HSE06 run on In2Sc2TeSe3 (space group R3m, no. 160) finished: computed band gap = 1.0 eV
LDA run on potassium hexafluorozirconate (K2ZrF6) (space group C2/c, no. 15), (010) facet, slab thickness = 11.4 Å finished: IP = 7.4 eV
LDA run on Ni2Cu2AgCa (space group Imm2, no. 44) finished: computed band gap = 0.0 eV
vdW-DF3-opt2 run on beta-magnesium molybdate (space group C2/m, no. 12) finished: computed largest energy gap near the Fermi level = 3.634 eV, computed E_gap (HOMO-LUMO) = 3.634 eV; vs expt.: band gap = 4.97 eV (single crystal, optical absorption edge)
r2SCAN run on MgAg2SiTe2S2 (space group C2) finished: polycrystalline shear modulus in the Voigt-Reuss-Hill approximation = 15.26 GPa, Young's modulus (Voigt–Reuss–Hill average) = 41.50 GPa, energy of mixing ΔE_mix (reference states: MgAg2SiTe4 and MgAg2SiS4, both in space group I-42m) = 20.55 meV atom⁻¹, ν (Hill average) = 0.360, aggregate compressional wave velocity V_P = 3.850 km s⁻¹, polycrystalline transverse sound velocity = 1.803 km s⁻¹
PET-OMat-S (machine-learned potential) run on In3YLa2Te6 (space group C2/m, no. 12) finished: compression modulus = 27 GPa
HSE06 run on PtSn2S4Se2, two-dimensional structure finished: computed largest energy gap near the Fermi level = 1.956 eV, computed E_gap (HOMO-LUMO) = 1.956 eV
r2SCAN run on AgHg2InS4 (space group I-42m) finished: formation energy = -0.4 eV/atom
r²SCAN+rVV10 run on FeRhSe2 (space group P-4m2) finished: electronic DOS in a window of about ±0.2 eV centered on the Fermi energy = 0.409 states/eV per atom, ⟨v_F⟩ = 4.237 10⁵ m/s
r2SCAN run on Ta2Nb (space group I4/mmm), (100) surface, 9.8 Å film finished: electronic DOS in a window of about ±0.2 eV centered on the Fermi energy = 0.789 states/eV per atom
MVS run on VNb3Ta2N6 (space group P-6m2, no. 187), point defect W_{Nb} (site 2 of 2), 1 in every 12 substituted finished: electronic DOS in a window of about ±0.4 eV centered on the Fermi energy = 0.205 states/eV per atom
PBEsol run on Co4HfAs2 (space group P4_2/mnm, no. 136) finished: unit-cell parameter a = 6.955 angstrom, cell parameter along the c axis = 3.646 angstrom, density = 10.62 g cm⁻³, average nearest-neighbour interatomic distance = 2.367 angstrom, shortest interatomic distance d_min = 2.302 angstrom